Na3BiO4 [I-42m] by DFT-r2SCAN => calculated direct band gap 2.065 eV; vs experimental value: Na3BiO4 (monoclinic, P2/c): band gap = 2.61 eV (powder)
Zn2HfGeO6 [R3], on the lattice of Zn2HfSnO6 by PBE0@PBE => calculated direct band gap 5.259 eV
ZrGeO4 [Cmmm], at 3 GPa by DFT-PBE => calculated direct band gap 1.500 eV
GeSiN2O [Cc], +1% uniaxial deformation along [010] by BLYP => calculated direct band gap 3.358 eV
Ca2AsCl [P3m1], +3% (0001) biaxial strain by PBE+D3 => calculated direct band gap 2.103 eV
Bi2Te3 [R-3m] by r²SCAN+D3(BJ) => calculated direct band gap 0.454 eV; vs experimental value: smallest direct gap = 0.18 eV
SnSi3O8 [Immm] by PBE0@PBE => calculated direct band gap 6.312 eV
h-BN [P63/mmc], -1% biaxial strain in the (0001) plane by GW (G₀W₀@PBE) => calculated direct band gap 5.255 eV; vs experimental value: BN (hexagonal (layered), P63/mmc): smallest direct gap = 6.42 eV (film, 300 K, photocurrent excitation spectroscopy)
Na3GaO3 [C2/m] by SCAN => calculated direct band gap 3.123 eV
CuGaSTe [I2_12_12_1] by DFT-PBEsol => calculated direct band gap 0.147 eV
ScCu2AlO4 [P-3m1] by r²SCAN0 => calculated direct band gap 4.724 eV
In2SeS [P-6m2] by DFT-HSE06 => calculated direct band gap 1.044 eV
KScTi2O6 [Amm2] by DFT-r2SCAN => calculated direct band gap 3.491 eV
RbGa3 [I-4m2], -1.2% (100) biaxial strain by HSE06@PBE (remark: doubtful: the k-points may have missed a band edge, or a crossing of bands) => calculated direct band gap 0.648 eV
Se [P3_121], -0.75% (0001) biaxial strain by DFT-HSE06 => calculated direct band gap 1.068 eV; vs experimental value: unstrained Se (P3221): smallest direct gap = 1.95 eV (at an unstated temperature)
BaCdAsF [P4/nmm], +3% uniaxial strain along [001] by DFT-r2SCAN => calculated direct band gap 1.451 eV